Simulation summary

We ran DFT-PBEsol on the (11$\bar{2}$0) facet of hexagonal ScHf in P$\bar{6}$m2, #187 and found that its WF is 3.2 eV. When triclinic Ca$_{16}$Ge$_{15}$SbO$_{48}$ in P$\bar{1}$, #2 is calculated with r²SCANh, the theoretical E$_{gap}$ is 0.0 eV. We ran DFT-r2SCAN on the (120) facet of γ-Bi$_2$WO$_6$ (remark: perhaps lowered by a distortion) and found that its surface formation energy is 0.7 J m⁻². When cubic Mg$_6$TiO$_8$ in Fm$\bar{3}$m, #225 (face: (1 0 0), atoms: as cut) is calculated with a search for surface states (r²SCAN), the theoretical energy range of the band gap covered by surface states is 0.75 eV, the theoretical band gap narrowing due to occupied surface states is 0.69 eV and the theoretical extension of empty surface states into the gap from the conduction band edge is 0.06 eV. We ran DFT-HSE06 on monoclinic La$_3$SnN$_2$ in C2/m, #12 and found that its mean atomic volume is 27 A^3/atom. When orthorhombic Tb$_2$Ni$_2$Sn in Immm, #71 is calculated with DFT-r2SCAN (remark: 4f moments left out), the magnetic moment is 0.0 Bohr magnetons per atom. When $\mathrm{H_{i}}$ in orthorhombic AsS in Pbcn, #60 is calculated with the study of a defect (r²SCAN+rVV10, against HSE06's band edges), the defect formation energy for a midgap Fermi level, minimized over the allowed atomic chemical potentials is 1.27 eV. As measured, CdCN2 (R-3m) has a volume of 13.10 Å³/atom (diffraction). We ran DFT-PBEsol on rhombohedral CdCN$_2$ in R$\bar{3}$m, #166 and found that its mean atomic volume is 13 A^3/atom. We ran DFT-PBEsol on the (001) facet of triclinic CoNi$_7$Si$_8$ in P$\bar{1}$, #2 (spin-restricted) and found that its surface formation energy is 2.2 J m⁻². When the (100) facet of orthorhombic CrCo$_6$Ga$_5$ in Cmmm, #65 (slab: large) is calculated with DFT-r2SCAN, the S adsorption energy (r2SCAN) is -2.31 eV. When tetragonal PrZnSbO in P4/nmm, #129 is calculated with DFT-HSE06 (remark: 4f levels left out), the theoretical E$_{gap}$ is 0.8 eV. When Ac4AsTe3 in Cmmm is calculated with DFT-r2SCAN, the magnetic moment is 0.0 Bohr magnetons per atom. When triclinic Al$_7$SbTe$_{16}$O$_{44}$ in P1, #1 is calculated with r²SCANh, the heat of formation is -1.6 eV atom⁻¹. When triclinic K$_4$UO$_5$ in P$\bar{1}$, #2 is calculated with DFT-r2SCAN, the heat of formation is -2.5 eV atom⁻¹. When a single palladium impurity atom in monoclinic Fe$_3$Co$_7$ in C2/m, #12 is calculated with DFT-r2SCAN, the ΔH$_{sol}$(Pd) is 0.22 eV, the dissolution energy of palladium at saturation is 0.30 eV and the volume change per Pd solute atom is 4.0 Å^3. We ran r²SCAN, quasi-harmonic to first order on orthorhombic Ca$_2$Rh$_3$As$_3$ in Immm, #71 and found that its average linear CTE at 300 K (r2SCAN) is 12.6 ppm/K, its r²SCAN mean coefficient of linear thermal expansion (CLTE) between 300 and 1000 K is 13.4 ppm/K, its Grüneisen γ (300 K, r²SCAN) is 1.78 and its α$_V$ B$_T$ (300 K, r²SCAN) is 3.75 MPa/K. When Hf$_2$AlC MAX phase is calculated with DFT-r2SCAN, the incompressibility is 145 GPa. When ferroelectric LiTaO$_3$ in R3c, #161 is calculated with PBEsol with ACBN0's U's, the average p-shell U value of the most electronegative anion from the ACBN0 functional is 8.8 eV. When monoclinic Y$_2$MnFeO$_6$ in P2$_1$/c, #14 is calculated with r²SCAN+U, the heat of formation is -3.0 eV atom⁻¹. We ran r²SCAN+rVV10 on the (130) facet of orthorhombic KZnScTe$_3$ in Cmcm, #63 and found that its surface formation energy is 0.4 J m⁻². When orthorhombic HfNiGe in Pnma, #62 is calculated with DFT-r2SCAN (remark: −2.01 eV on another face), the F adsorption energy (r2SCAN) is -2.65 eV. We ran r²SCAN+rVV10 on monoclinic In$_{36}$OsTe$_{17}$Se$_{18}$ in Cm, #8 and found that its heat of formation is -0.5 eV atom⁻¹. We ran DFT-r2SCAN on tetragonal SrCu$_2$O$_2$ in I4$_1$/amd, #141 and found that its clamped-ion permittivity ε$_∞$ computed with the r2SCAN functional is 5.59. We ran DFT-r2SCAN on neutral $\mathrm{Vac_{O}}$ in kyawthuite (BiSbO$_4$) and found that its net moment change per monovacancy (ΔM$_{vac}$) is 0.00 μ_B. When rhombohedral KBa$_3$Pt$_8$ in R3m, #160 is calculated with DFT-r2SCAN, the magnetic moment is 0.0 Bohr magnetons per atom. When orthorhombic Ba$_2$Ge$_2$Te$_5$ in Pna2$_1$, #33 is calculated with r²SCAN+rVV10, the modulus of rigidity is 18 GPa and the Young's modulus of elasticity is 44 GPa. When orthorhombic ScTi$_{15}$N$_8$ in Imm2, #44 (compare: mixture) is calculated with LDA against the same mixture relaxed again, the E(compound) − E(competing-phase mixture) in DFT-LDA is 13 meV per atom. We ran DFT-r2SCAN on the (010) surface of MoTc2B in Cmcm and found that its surface formation energy is 2.9 J m⁻². Experiment gives TiN (Fm-3m) a shear modulus of 192 GPa (cubic) and a Young's modulus of 440 GPa. We ran DFT-PBEsol on rock-salt TiN in Fm-3m and found that its modulus of rigidity is 202 GPa and its Young's modulus of elasticity is 497 GPa. We ran derived from a search for surface states (r²SCAN) on zinc-blende AlP in F$\bar{4}$3m, #216 and found that its fraction of the bulk semilocal band gap retained at the surface is 79 %. We ran r²SCAN+rVV10 on trigonal CsMo$_3$Cl$_7$ in P$\bar{3}$1c, #163 and found that its heat of formation is -1.4 eV atom⁻¹. We ran DFT-r2SCAN on the (0001) surface of Li2CuIn2 in R-3m and found that its WF is 2.5 eV.